BaSrZnAs$_{2}$ in P3m1 / PET-OMat-S (machine-learned potential) / atomic volume: 30.2 Å³ per atom
W$_{3}$SiGe$_{5}$ in Fmm2 / GGA-PBE / atomic volume: 15.1 Å³ per atom
HfSi2N4 in P21/m / GGA-PBEsol / atomic volume: 12.2 Å³ per atom
ordered Mg$_{0.5}$Zn$_{0.5}$SiO$_{3}$ in R3 / GGA-PBE / atomic volume: 9.2 Å³ per atom
ordered InSnO$_{3}$I$_{0.5}$Br$_{0.5}$ in Fmmm / SevenNet-0 (machine-learned potential) / atomic volume: 17.2 Å³ per atom
zinc blende tin carbide / MACE-MPA-0 (machine-learned potential) / atomic volume: 16.1 Å³ per atom
Pd in Fm-3m / LAK / atomic volume: 16.3 Å³ per atom; vs measured: volume = 14.71 Å³/atom (diffraction)
YSc$_{5}$N$_{6}$ in P2/m / GGA-PBE / atomic volume: 12.1 Å³ per atom
ordered Ge$_{0.4}$Si$_{0.6}$ in C2/m / r²SCAN / atomic volume: 21.1 Å³ per atom
Co2AlSi2 in P-3m1 / MACE-MPA-0 (machine-learned potential) / atomic volume: 12.4 Å³ per atom
Ti$_{2}$N$_{2}$O in Cmc2$_{1}$ / MACE-MPA-0+D3(BJ) (machine-learned potential) / atomic volume: 16.0 Å³ per atom
CrMnP$_{2}$S$_{6}$ in C2 / rev-vdW-DF2 / atomic volume: 18.9 Å³ per atom
Be$_{3}$ZnSTeSe$_{2}$ in Cm / GGA-PBE / atomic volume: 19.4 Å³ per atom
orthorhombic tridymite (silica) in C222$_{1}$ / Tersoff (force field) / atomic volume: 15.7 Å³ per atom; vs measured: volume = 15.08 Å³/atom (diffraction)
In$_{3}$P$_{2}$As in P3m1 / r²SCAN / atomic volume: 26.6 Å³ per atom
GeBiTe$_{2}$ in P2/m / PET-MAD-S 1.6 (machine-learned potential) / atomic volume: 30.7 Å³ per atom